Calculated properties

We ran r²SCAN+D3(BJ) on Ag incorporated on the Cd sublattice in Cd1 Cu2 S4 Si1 (space group Pmn21, no. 31) (1 in 4) and found that its calculated widest band gap in the vicinity of the Fermi level is 1.697 eV and its calculated energy gap between occupied and unoccupied states is 0.000 eV. As measured, undoped Cd1 Cu2 S4 Si1 (Pmn21) has an optical gap of 2.52 eV (at an unstated temperature, by diffuse reflectance spectroscopy). When an atomically thin sheet of Sc1 Se5 (space group Cmcm, no. 63) (1 layer) is calculated with PET-MAD-S 1.6 (machine-learned potential) (remark: doubtful: it includes the strain energy of another functional's geometry), the E_f is -0.66 eV atom⁻¹. We ran PBEsol on a neutral Mg-site vacancy (site 1 of 2) in Mg2 O6 Sn1 Zr1 (space group R3, no. 146) (40-atom cell) and found that its total spin moment per cell is 2 μ_B and its largest local spin magnetic moment μ_spin is 0.217 μ_B. We ran r²SCAN+D3(BJ)-ATM on the (10-10) surface of ScV2B6 (space group P6/mmm) (18.1 Å film) and found that its specific surface energy is 4.34 J m⁻². When La incorporated on the Ba sublattice in Ba1 F1 S1 (space group C2/m, no. 12) (1 in 8) is calculated with PBEsol, the substitution energy is -0.16 eV. When an atomically thin sheet of Cl1 H2 La1 (space group R-3m, no. 166) (3 layers) is calculated with HSE06+D3 (remark: doubtful: the cell may not be fully relaxed), the distance between the outermost atomic planes is 26.98 Å and the mean interlayer spacing ⟨d⟩ is 9.963 Å. When the Ag3 Al1 Zn3(0001) surface (space group P63/m, no. 176) (6.7 Å film) is calculated with r²SCAN, the calculated band gap is 0.00 eV. We ran HSE06 on the Ti3 W2 Zn1(110) surface (space group P4/mmm, no. 123) (9.0 Å film) (remark: doubtful: it includes the strain energy of another functional's geometry) and found that its specific surface energy is 2.45 J m⁻². We ran HISS+SOC on the (100) surface of VTe4 (space group P4/mcc) (19.1 Å film) (remark: doubtful) and found that its electron work function is 5.04 eV. When Cl substituting for B (6-fold site) in Ru2B3 (space group P63/mmc) (1 in 24) is calculated with r²SCAN+SOC, the substitution energy is 5.72 eV. We ran HSE06 on the K1 Sb1 Zn1(11-20) surface (space group P-6m2, no. 187) (11.2 Å film) and found that its electron affinity (EA) is 2.75 eV. When a neutral Mo-on-vanadium antisite in Mo4 V3 (space group R-3, no. 148) (28-atom cell, Mo-rich) is calculated with PET-MAD-S 1.6 (machine-learned potential), the defect formation enthalpy ΔHf is -0.20 eV.